Computed values

Q: What does PBE0 give for Hg substituting for Cd (site 1 of 3) in Cd3ZnTe4 [Pm] (1 in 12)?
A: The computed widest gap near the Fermi level is 2.101 eV and the computed gap between filled and empty levels is 2.101 eV.

Q: What does DD-PBE0 give for 2H-MoTe2 [P63/mmc]?
A: The computed widest gap near the Fermi level is 0.957 eV and the computed gap between filled and empty levels is 0.957 eV.
Measurements on it find a band gap of 0.83 eV (2H hexagonal).

Task: estimate the HSE06 result for Ga12AlAg13O26 [R-3].
Answer: computed widest gap near the Fermi level 2.095 eV and computed gap between filled and empty levels 2.095 eV

Task: estimate the HSE06 result for Zn4As2Se [Cmcm].
Answer: computed widest gap near the Fermi level 1.046 eV and computed gap between filled and empty levels 1.046 eV

Task: estimate the DD-PBE0 result for substitutional sulfur on the tellurium site in CdPbSeTe [R3m] (sublattice concentration 1/7).
Answer: computed widest gap near the Fermi level 1.843 eV and computed gap between filled and empty levels 1.843 eV

Q: What does HISS give for substitutional strontium on the barium site in PbBa2B6O12 [R-3] (sublattice concentration 1/4)?
A: The computed widest gap near the Fermi level is 5.880 eV and the computed gap between filled and empty levels is 5.880 eV.

Q: What does HSE06+D3(BJ) give for a neutral Bi interstitial in Bi5SbSe2Te7 [P1] (30-atom cell)?
A: The computed widest gap near the Fermi level is 0.240 eV and the computed gap between filled and empty levels is 0.000 eV.

Q: What does PBEsol give for substitutional zinc on the copper site in delafossite CuScO2 [R-3m] (sublattice concentration 1/7)?
A: The computed widest gap near the Fermi level is 1.352 eV and the computed gap between filled and empty levels is 0.000 eV.
As measured, undoped CuScO2 (3-layer polytype, R-3m) has an optical gap of 3.88 eV (powder, UV-vis absorption spectra).

Q: What does HSE06 give for Re substituting for Mo (site 2 of 2) in a sheet of Nb2WMo2S10 (1 in 4)?
A: The computed widest gap near the Fermi level is 1.369 eV and the computed gap between filled and empty levels is 0.000 eV.

Task: estimate the DD-r2SCANH result for ordered Cd0.375Zn0.625Te [Cm].
Answer: computed widest gap near the Fermi level 1.949 eV and computed gap between filled and empty levels 1.949 eV

Task: estimate the r2SCAN+D4 result for HgZnSTe [P-4m2].
Answer: computed widest gap near the Fermi level 0.293 eV and computed gap between filled and empty levels 0.293 eV

Task: estimate the r2SCAN+rVV10 result for S [P212121].
Answer: computed widest gap near the Fermi level 1.802 eV and computed gap between filled and empty levels 1.802 eV
Experiment gives S (native sulfur, Fddd) a band gap of 2.6 eV (approximate).

Task: estimate the r2SCAN result for substitutional arsenic on the sulfur site (4-fold site) in a sheet of HRhS2 (sublattice concentration 1/16).
Answer: computed widest gap near the Fermi level 0.388 eV and computed gap between filled and empty levels 0.000 eV

Q: What does HSE06 give for P substituting for S in BiGaO2S [P4mm] (1 in 6)?
A: The computed widest gap near the Fermi level is 0.873 eV, the computed gap between filled and empty levels is 0.748 eV, the net spin moment of the cell is 1 μB and the largest spin moment on one atom is 0.317 μB.

Q: What does HSE06 give for a neutral platinum antisite on the manganese site in PtMnBaO6 [P312] (54-atom supercell)?
A: The computed widest gap near the Fermi level is 0.739 eV, the computed gap between filled and empty levels is 0.739 eV, the net spin moment of the cell is 3 μB and the largest spin moment on one atom is 2.666 μB.

Task: estimate the SCAN+rVV10 result for a neutral missing titanium atom in Ti2PbCaO6 [Amm2] (30-atom supercell) (remark: doubtful).
Answer: computed widest gap near the Fermi level 1.321 eV